Crystal  Space group  System  Theory  Remark  Volume [Å³ per atom]  expt.
Ca2FeMoBi4  P-4m2, #115  P = 6 GPa  PET-OMat-S (machine-learned potential)  -  24.0  -
GeSi3  P-4m2  -  r2SCAN  -  20.7  -
NaZn2Al2  I4/mmm, #139  -  PET-OMAD-S (machine-learned potential)  -  19.0  -
Pd4GeSi3  P21, #4  -  r2SCAN  -  15.1  -
fcc ScH2  -  +2% isotropic strain within the (001) plane  r2SCAN  -  9.3  unstrained ScH2 (Fm-3m): volume = 9.12 Å³/atom (diffraction)
TaSTe  P-6m2, #187  -  PBE+D3(BJ)  -  21.4  -
CsTlSnF6  P3m1, #156  -  SevenNet-0 (machine-learned potential)  -  20.9  -
In4PAs3  I-42m  -  LDA  -  26.6  -
ZrSiO4  F-43m, #216  -  PW91  -  23.7  ZrSiO4 (I41/amd): volume = 10.93 Å³/atom (diffraction)
Ni3Fe  R-3m, #166  under uniaxial strain of -2% in the [11-20] direction  PBEsol  -  10.5  unstrained Ni3Fe (Pm-3m): volume = 11.14 Å³/atom (diffraction)
K2HgO2  I4/mmm  -2% biaxial strain in the (110) plane  PBE  -  21.1  unstrained K2HgO2 (I4/mmm): volume = 21.47 Å³/atom (diffraction)
MgSr2TeO6  P4/mmm, #123  P = 6 GPa  LDA  -  12.0  -
PtPbSi  F-43m  -  PBEsol  -  20.8  -
rock-salt ZrN  -  +3% isotropic strain within the (110) plane  vdW-DF  -  13.0  unstrained ZrN (Fm-3m): volume = 11.99 Å³/atom (diffraction)
Ta2NbCrN4  P3m1, #156  -1.5% isotropic strain within the (11-20) plane  SevenNet-0 (machine-learned potential)  doubtful: it relaxed to a cell whose proportions differ from the given one's by over 8%  11.9  -
GaInAsSb  Pmm2, #25  -  MACE-MPA-0 (machine-learned potential)  -  29.8  -
Mo3TaS6Se2  P3m1, #156  -4.5% isotropic strain within the (0001) plane  GFN1-xTB (tight binding)  doubtful: it relaxed to a cell whose proportions differ from the given one's by over 8%  16.6  -
LaPt2GeSi  Pmm2, #25  +4.5% isotropic strain within the (100) plane  PBEsol  -  19.3  -
GaB3N2As2  Pmm2, #25  P = 8 GPa  LDA  -  11.7  -
Te-I  -  -  r2SCAN  -  36.1  volume = 33.99 Å³/atom (diffraction)
HfSeS  P3m1, #156  -  r2SCAN+D3(BJ)  doubtful  23.9  -
ScTiC2  R-3m, #166  -  SevenNet-0 (machine-learned potential)  -  11.5  -
Ti3VSi2Ge2  Pmmm  at 12 GPa  PBE  -  13.9  -
theophrastite (H2NiO2)  -  -  r2SCAN+rVV10  -  7.4  volume = 7.80 Å³/atom (293 K, diffraction)